crystal & space group & case & method & remark & calculated bandgap [eV] & experiment \\
\hline
Rh2Pt2AlGe3 & Pm & - & r²SCAN & - & 0.00 & - \\
CoAl3O6 & P2 & - & r²SCAN & - & 2.01 & - \\
NaCe2Y5Th2N10 & P3m1 & - & HSE06 & - & 0.00 & - \\
LiSc2Nb6O11 & P-3m1 & - & r²SCAN & - & 0.00 & - \\
trisodium arsenide (Na3As) & P63cm & - & DD-r²SCANH with spin-orbit coupling & - & 1.04 & - \\
Zn4Ta2O9 & P-3c1 & - & an optimally tuned hybrid with spin-orbit coupling & - & 5.35 & - \\
Be3Al2Si6O18 & P6/mcc & - & HSE06 & - & 7.24 & band gap 8.9 eV (single crystal, 300 K, estimate from VUV reflection and luminescence excitation spectra) \\
Lu15CoTi8O40 & P1 & no spin & r²SCANh & - & 3.23 & - \\
LiBe6I13 & R-3 & - & r²SCAN+rVV10 & - & 2.78 & - \\
ditantalum carbide (Ta2C) & R-3m & - & r²SCAN & - & 0.00 & Ta2C (hexagonal L'3 type, P63/mmc): band gap 0 eV (a metal, no gap) \\
LiMgBN2 & I-4m2 & start: r²SCAN & GW (G₀W₀@r²SCAN) & - & 4.94 & - \\
PbO & P4/nmm & - & DD-r²SCANH with spin-orbit coupling & - & 2.72 & band gap 1.94 eV (an indirect gap, at 300 K, by optical absorption, on a single crystal) \\
Sm2MgZrO6 & P21/c & - & HSE06 & 4f levels left out & 6.05 & - \\
Ba2Mg3F10 & C2/m & - & HSE06 & - & 9.48 & - \\
Sr11Pb4Ti10O35 & I4 & - & r²SCAN & - & 2.09 & - \\
Na2GaAlO4 & I-4 & - & HSE06 & - & 5.28 & - \\
Sr15SiO16 & R3m & - & HSE06 & - & 2.21 & - \\
Sr3MoO6 & P1 & - & HSE06 & - & 3.66 & - \\
Zn2Sc3In5Sn2O18 & P-1 & - & G0W0 with spin-orbit coupling & - & 3.80 & - \\
chalcopyrite MgSiSb2 & - & - & HSE06 with spin-orbit coupling & - & 1.30 & - \\
double perovskite La2CuRhO6 & - & - & HSE06 & - & 0.62 & - \\
Sr7ZnMn16F48 & P3 & - & HSE06 & - & 4.59 & - \\
CdGaAlSnAs4 & I-4 & - & HSE06 & - & 0.76 & - \\
Be10Ge3Te16 & P-43n & - & HSE06 & - & 1.25 & - \\